First-principles data

Task: estimate the DFT (r2SCAN) result for trigonal Ba7SrRu16O48 (P-31m).
Answer: cell volume per atom 15 A^3/atom

Task: estimate the DFT (r2SCAN) result for orthorhombic TiWB (Cmcm).
Answer: cell volume per atom 12 A^3/atom

Task: estimate the DFT (r2SCAN) result for γ-Pb3V2O8.
Answer: cell volume per atom 15 A^3/atom
In the lab, it shows a volume of 16.27 Å³/atom (diffraction).

Q: What does DFT (r2SCAN) give for tetragonal AgUF6 (P42/mcm)?
A: The cell volume per atom is 16 A^3/atom.

Q: What does DFT (r2SCAN) give for tetragonal Pd5InGe (P4/mmm)?
A: The cell volume per atom is 16 A^3/atom.

Task: estimate the DFT (r2SCAN) result for tetragonal Cu3Au2 (P4/m).
Answer: cell volume per atom 14 A^3/atom

Q: What does DFT (r2SCAN) give for Ge3As2P (C2/m)?
A: The cell volume per atom is 24 A^3/atom.

Task: estimate the HSEsol result for tetragonal Cu8Be15InGa8Te32 (P-4).
Answer: cell volume per atom 25 A^3/atom

Task: estimate the r²SCAN+rVV10 result for monoclinic BiB3O6 (C2).
Answer: cell volume per atom 11 A^3/atom
Experimentally, it has a volume of 11.13 Å³/atom (diffraction).

Task: estimate the DFT (r2SCAN) result for monoclinic V15AuC8 (Cm).
Answer: cell volume per atom 11 A^3/atom

Q: What does DFT (r2SCAN) give for tetragonal LaZn3Ga (I4mm)?
A: The cell volume per atom is 19 A^3/atom.

Task: estimate the DFT (r2SCAN) result for orthorhombic BaNi4TlAs4 (Cmmm).
Answer: cell volume per atom 20 A^3/atom

Q: What does DFT (r2SCAN) give for rhombohedral Y2CoNi5 (R3m)?
A: The cell volume per atom is 14 A^3/atom.

Q: What does hybrid DFT (HSE06) give for trigonal LuCuS2 (P3m1)?
A: The cell volume per atom is 20 A^3/atom.
Experimentally, LuCuS2 (Pnma) has a volume of 20.06 Å³/atom (diffraction).

Q: What does DFT (r2SCAN) give for CdNiSnO4 (Imma)?
A: The cell volume per atom is 13 A^3/atom.

Task: estimate the r²SCAN+U+rVV10 result for monoclinic Gd2ZnTiO6 (P21/c).
Answer: cell volume per atom 12 A^3/atom

Task: estimate the r²SCANh result for rhombohedral ordered Mg0.5Hg0.5O (R-3m).
Answer: cell volume per atom 13 A^3/atom

Task: estimate the r²SCAN+rVV10 result for double perovskite Sr2LaBiO6.
Answer: cell volume per atom 16 A^3/atom

Task: estimate the r²SCAN+U result for cubic Ni2GeO4 (Fd-3m).
Answer: cell volume per atom 10 A^3/atom

Q: What does DFT (r2SCAN) give for TiCoSi (Pnma)?
A: The cell volume per atom is 13 A^3/atom.

Q: What does DFT (r2SCAN) give for tetragonal Sc4SbTe3 (I4/mmm)?
A: The cell volume per atom is 26 A^3/atom.

Task: estimate the DFT (r2SCAN) result for orthorhombic Nb5Re (Cmmm).
Answer: cell volume per atom 17 A^3/atom

Q: What does DFT (r2SCAN) give for AgZn3InS5 (P21)?
A: The cell volume per atom is 21 A^3/atom.

Q: What does DFT (r2SCAN) give for KTi3NbO9 (Pmn21)?
A: The cell volume per atom is 13 A^3/atom.